Calculated properties

[SevenNet-l3i5 (machine-learned potential)] Mg2Co2Si (space group No. 127) (remark: without LO-TO splitting): top zone-centre optical mode = 395 cm^-1
[SevenNet-l3i5 (machine-learned potential)] Y2CuPtGa4Al8 (space group No. 139) (remark: without LO-TO splitting): top zone-centre optical mode = 325 cm^-1
[LDA] InSeS (space group No. 12) (remark: without LO-TO splitting): top zone-centre optical mode = 321 cm^-1
[GGA-PBEsol] Co3Ni2Si5 (space group P4/mmm) (remark: without LO-TO splitting): top zone-centre optical mode = 374 cm^-1
[MACE-MPA-0 (machine-learned potential)] ZnPtSn (space group No. 216) (remark: without LO-TO splitting): top zone-centre optical mode = 143 cm^-1
[GGA-PBEsol] rock-salt TlCl (space group No. 225), (110)-plane biaxial strain: -2% (remark: without LO-TO splitting): top zone-centre optical mode = 94 cm^-1 [measured: unstrained TlCl (Pm-3m): zone-centre TO phonon 64 cm⁻¹ (far-infrared spectroscopy)]
[GGA-PBEsol] GeSeTe, sheet, under an in-plane biaxial strain of -0.5% (remark: without LO-TO splitting): top zone-centre optical mode = 255 cm^-1
[PET-OMat-S (machine-learned potential)] Co6Ni2SiGe3 (space group No. 156) (remark: without LO-TO splitting): top zone-centre optical mode = 355 cm^-1
[MACE-MPA-0 (machine-learned potential)] Ni3AgSb2Bi (space group No. 8) (remark: without LO-TO splitting): top zone-centre optical mode = 210 cm^-1
[HSE06+D3] CS2 (space group No. 136) (remark: without LO-TO splitting): top zone-centre optical mode = 1552 cm^-1 [measured: CS2 (Cmce): highest zone-centre phonon 1530 cm⁻¹ (ATR infrared)]
[SevenNet-0 (machine-learned potential)] Hf2Nb3RuN6 (space group Amm2) (remark: without LO-TO splitting): top zone-centre optical mode = 652 cm^-1
[PET-OMat-S (machine-learned potential)] Hf5MnRh4 (space group P4/mmm) (remark: without LO-TO splitting): top zone-centre optical mode = 233 cm^-1
[rVV10] MoVS3Se (space group No. 6) (remark: without LO-TO splitting): top zone-centre optical mode = 409 cm^-1
[PET-OMAD-S (machine-learned potential)] Ag4TeO5 (space group I4/m) (remark: without LO-TO splitting): top zone-centre optical mode = 647 cm^-1
[MACE-MPA-0 (machine-learned potential)] Cd2Hg3S4Se (space group No. 44) (remark: without LO-TO splitting): top zone-centre optical mode = 248 cm^-1
[MACE-MPA-0 (machine-learned potential)] Zn2CrO4 (space group No. 15) (remark: without LO-TO splitting): top zone-centre optical mode = 674 cm^-1